First-principles data

formula & symmetry & system & functional & remark & result & experimental value \\
\hline
monoclinic Pd5Ru & #12 & +0.8% uniaxial deformation along [100] & DFT-r2SCAN & - & lattice constant a 4.798 Å; b-axis length 8.220 Å; c 4.757 Å; ρ 11.91 g/cm3; mean nearest-neighbour distance 2.716 Å; shortest Pd–neighbor distance in the first coordination shell 2.677 Å & - \\
Ir2CuAl4 & R-3m & - & PET-OMAD-S (machine-learned potential) & - & elastic stiffness c44 35.20 GPa; ν_H 0.350; polycrystalline P-wave velocity 5.008 km s⁻¹; shear sound speed (polycrystalline) 2.407 km s⁻¹; Debye temperature from elastic constants 330.0 K & - \\
hexagonal Zr3N & #182 & - & r²SCAN+rVV10 & - & enthalpy of formation -1.09 eV/atom & - \\
Hf2NbB6 & P6/mmm & - & HSEsol & - & near-Fermi-level density of states (DOS, window half-width ≈ 0.2 eV) 0.164 states/eV per atom & - \\
trigonal WTeO6 & #147 & - & DFT (LDA) & doubtful: it includes the strain energy of another functional's geometry & enthalpy of formation -1.77 eV/atom & - \\
rhombohedral Sn6AgCu & #148 & - & DFT-HSE06 & - & calculated E_gap 0.00 eV & - \\
hexagonal NiPdBa2Sb2 & #187 & +1.2% (0001) biaxial strain & v2-sregTM & - & near-Fermi-level density of states (DOS, window half-width ≈ 0.2 eV) 0.778 states/eV per atom; spin polarisation of the electronic states near the Fermi level -29.93 %; largest local magnetic moment (spin contribution) 0.311 μ_B & - \\
tetragonal CaLi2GeSe4 & #121 & - & PET-OMat-S (machine-learned potential) & - & frequency of the lowest Γ-point optical mode (negative values denote imaginary frequencies) 76.17 cm-1 & - \\
triclinic C4H8N3O4P & #1 & - & TASK & doubtful & effective mass of electrons 6.17 m_e & - \\
MnRu5Co6 & Cmmm & on the lattice of MnFe5Co6 & DFT-HSE06 & - & near-Fermi-level density of states (DOS, window half-width ≈ 0.4 eV) 0.614 states/eV per atom; spin polarisation of the electronic states near the Fermi level 3.88 %; largest local magnetic moment (spin contribution) 3.521 μ_B & - \\
tetragonal Zr4N2O5 & #108 & -1% (110) biaxial strain & r²SCAN+rVV10 & - & average volume per atom 11.7 A^3/atom & - \\
Cs6RbKHg4P4 & Cm & - & DFT-HSE06 & - & calculated minimum vertical band gap 1.253 eV & - \\
Cu6Si & R-3m & - & PET-OMAD-S (machine-learned potential) & - & elastic stiffness c11 249.6 GPa; elastic stiffness c12 118.3 GPa; elastic stiffness c13 83.76 GPa; elastic stiffness c33 277.4 GPa; elastic stiffness c44 24.38 GPa & - \\
tetragonal GaNi5Se2 & #139 & -3% (001) biaxial strain & r²SCAN+rVV10 & - & calculated E_gap 0.00 eV & - \\
tetragonal Cu5Ag2 & #139 & Immm starting geometry & DFT-r2SCAN & - & ρ 9.632 g/cm3; mean nearest-neighbour distance 2.535 Å; lattice constant a 2.800 Å; minimum distance from Ag to any other atom 2.703 Å & - \\
tetragonal Ga2In4N3As3 & #115 & - & DFT-HSE06 & - & calculated E_gap 0.00 eV & - \\
hexagonal CoHf6Se2 & #189 & - & MACE-MPA-0 (machine-learned potential) & without LO-TO splitting & maximum zone-center phonon frequency (no LO-TO splitting) 200 cm-1 & - \\
rock-salt NbC & - & [110]–[001] shear strain: +2.25% & DFT-r2SCAN & - & mean nearest-neighbour distance 2.241 Å; shortest C–neighbor distance in the first coordination shell 2.241 Å; d_max from C to its first coordination shell 2.241 Å & - \\
orthorhombic Mn3Tl2Se4 & #69 & - & DFT-r2SCAN & not the ground state & largest local magnetic moment (spin contribution) 3.278 μ_B & - \\
monoclinic NbLaBa2O6 & #12 & - & vdW-DF-C09 & - & calculated minimum vertical band gap 3.184 eV & - \\
orthorhombic NbTaCr2C4 & #65 & - & DFT-r2SCAN & - & calculated E_gap 0.00 eV & - \\
tetragonal AgAuSc & #123 & - & PET-OMAD-S (machine-learned potential) & - & frequency of the lowest Γ-point optical mode (negative values denote imaginary frequencies) 71.04 cm-1 & - \\
rhombohedral V3TaO8 & #148 & - & DFT-PBEsol & - & frequency of the lowest Γ-point optical mode (negative values denote imaginary frequencies) -207.2 cm-1 & - \\
tetragonal NiCo4Fe5 & #83 & - & DFT-PBEsol & - & near-Fermi-level density of states (DOS, window half-width ≈ 0.2 eV) 0.981 states/eV per atom; spin polarisation of the electronic states near the Fermi level -69.67 %; largest local magnetic moment (spin contribution) 2.688 μ_B & - \\
orthorhombic Pt6GeSi2 & #69 & -0.8% (001) biaxial strain & rSCAN & - & near-Fermi-level density of states (DOS, window half-width ≈ 0.2 eV) 0.254 states/eV per atom & - \\
tetragonal ZnCd2Mg3S6 & #115 & - & HSEsol & - & calculated minimum vertical band gap 3.155 eV; harmonic average of the effective mass of holes over crystal directions 0.570 m_e & - \\
scheelite-type LaAsO4 & - & - & DFT-PBEsol & - & ρ 5.857 g/cm3; mean nearest-neighbour distance 1.836 Å; lattice constant a 5.173 Å; c 11.78 Å; La-site bond length averaged over the 8 nearest neighbours 2.501 Å & a = 5.169 Å (X-ray diffraction) \\
orthorhombic Cr2Se2ClI & #25 & +2% (001) biaxial strain & DFT-HSE06 & - & calculated E_gap 0.99 eV & - \\
cubic MnMgF6 & #225 & parallel spins & DFT (LDA) & - & calculated E_gap 1.80 eV & - \\
Zr3Ni4Ge2Si2 & Immm & +3% biaxial strain in the (010) plane & HISS & - & near-Fermi-level density of states (DOS, window half-width ≈ 0.4 eV) 0.267 states/eV per atom; strain energy per atom 26.95 meV/atom; mean biaxial stress (tension positive) 9.433 GPa & - \\
monoclinic Mg2BaSi2O7 & #15 & -2% uniaxial deformation along [100] & DFT-PBEsol & - & calculated minimum vertical band gap 4.789 eV & - \\
orthorhombic Sn4InMg3 & #47 & - & DFT-r2SCAN & - & near-Fermi-level density of states (DOS, window half-width ≈ 0.2 eV) 0.410 states/eV per atom & - \\